Simulation summary

rigid-ion Morse (force field) predicts that Ba2SrTi3O9 (P-3m1) has an elastic constant C44 of 76.98 GPa, a Poisson's ratio (Hill average) of 0.270, a longitudinal speed of sound in a polycrystal of 7.044 km/s, a transverse speed of sound in a polycrystal of 3.956 km/s and an elastic Debye temperature of 563.6 K.
r2SCAN predicts that MnCo4O5 (P3m1) has a calculated gap between filled and empty bands at the mesh's k-points, which can be wider than the band gap (0 if under 0.1 eV) of 0.12 eV.
When unstrained SrTiO3 (Pm-3m) is measured, the volume is 11.85 Å³/atom (diffraction). MACE-MPA-0 (machine-learned potential) gives SrTiO3 (Amm2) (+1% biaxial strain in the (010) plane) a volume of 12.6 Å³/atom.
Experimentally, Zn2SiO4 (R-3) has a formation enthalpy of -1643.1 kJ/mol (298 K). r2SCAN predicts that Zn2SiO4 (Pbam) has a formation energy of -2.09 eV/atom.
PBEsol predicts that HgBa2Ca2Mn3O8 (P4/mmm) (same cell size and shape as HgBa2Ca2Cu3O8) has a density of states within about 0.4 eV of the Fermi level of 0.291 states/eV per atom, a spin polarisation near the Fermi level of 24.39 % and a largest spin moment on one atom of 3.188 μB.
rVV10 predicts that Fe2Co3PtNi2 (Pmmm) has a density of states within about 0.2 eV of the Fermi level of 0.777 states/eV per atom, a spin polarisation near the Fermi level of -44.68 % and a largest spin moment on one atom of 2.683 μB.
PBE gives GaAlAsSb (P3m1) (+3.6% uniaxial strain along [1-100]) (remark: without LO-TO splitting) a highest zone-center phonon of 338 cm-1.
PET-OMAD-S (machine-learned potential) predicts that TiTa4Ru5 (P4/mmm) has an elastic constant C44 of 83.18 GPa, a Poisson's ratio (Hill average) of 0.362, a longitudinal speed of sound in a polycrystal of 4.987 km/s, a transverse speed of sound in a polycrystal of 2.318 km/s and an elastic Debye temperature of 313.9 K.
PBEsol+D3(BJ) predicts that In3GaSe2S2 (R3m) (+2.4% equibiaxial strain in (0001)) has a calculated smallest direct gap of 0.312 eV.
PBEsol predicts that FePtNi6 (P4/mmm) (-1.5% equibiaxial strain in (001)) has a calculated band gap of 0.00 eV.
MACE-MPA-0 (machine-learned potential) gives BaTaO3 (Pm-3m) a longitudinal speed of sound in a polycrystal of 5.481 km/s, a transverse speed of sound in a polycrystal of 2.894 km/s and an elastic Debye temperature of 398.4 K.
PBE gives SrFe2As4 (Fddd) a volume of 20.7 Å³/atom.
HSE06 predicts that a free-standing 2D crystal of SnCdSSe (under an in-plane biaxial strain of +0.8%) (remark: doubtful) has an ionization potential of 4.55 eV.
PBEsol predicts that VFeSb (F-43m) (remark: without LO-TO splitting) has a highest zone-center phonon of 288 cm-1.
PBEsol gives Ta5TiC6 (C2/m) (+1.2% equibiaxial strain in (001)) a density of states within about 0.4 eV of the Fermi level of 0.313 states/eV per atom, an energy relative to the unstrained cell of 6.274 meV/atom and a mean in-plane stress, positive in tension of 7.606 GPa.
Experiment gives BaSnO3 (Pm-3m) a volume of 13.87 Å³/atom (diffraction). rigid-ion Morse (force field) predicts that perovskite barium stannate has a volume of 14.0 Å³/atom.
r²SCAN+D3(BJ) predicts that WReS2Te2 (P-6m2) (remark: doubtful: it includes the strain energy of another functional's geometry) has a formation energy of -0.21 eV/atom.
PBE gives HfZrNbN3 (P-3m1) (-2% uniaxial strain along [11-20]) a density of states within about 0.4 eV of the Fermi level of 0.383 states/eV per atom, an energy relative to the unstrained cell of 4.661 meV/atom and a uniaxial stress, positive in tension of -6.591 GPa.
vdW-DF-cx predicts that Pb3ZrSn2O9 (Pmm2) has a calculated smallest direct gap of 1.735 eV.
PBEsol gives MgZnO2 (P3m1) (+1% biaxial strain in the (0001) plane) a strain normal to the (0001) plane of -1.208 %.
r2SCAN gives BaSrRu2O6 (Imm2) a density of states within about 0.2 eV of the Fermi level of 0.215 states/eV per atom, a spin polarisation near the Fermi level of -92.11 % and a largest spin moment on one atom of 1.083 μB.
When unstrained TiO2 (P42/mnm) is measured, the volume is 10.39 Å³/atom (diffraction). rigid-ion Morse (force field) predicts that rutile titanium dioxide (uniaxial strain ε = +1% along [100]) has a volume of 10.5 Å³/atom.
PBE gives Mo2Mn4Fe11C5 (C2/m) a volume of 10.1 Å³/atom.
PBEsol predicts that hexagonal gadolinium oxide (P-3m1) (uniaxial strain ε = -2% along [11-20]) has a hole mass (harmonic mean over directions) of 1.022 m_e, a largest spin moment on one atom of 6.777 μB, an energy relative to the unstrained cell of 1.603 meV/atom and a uniaxial stress, positive in tension of -1.924 GPa.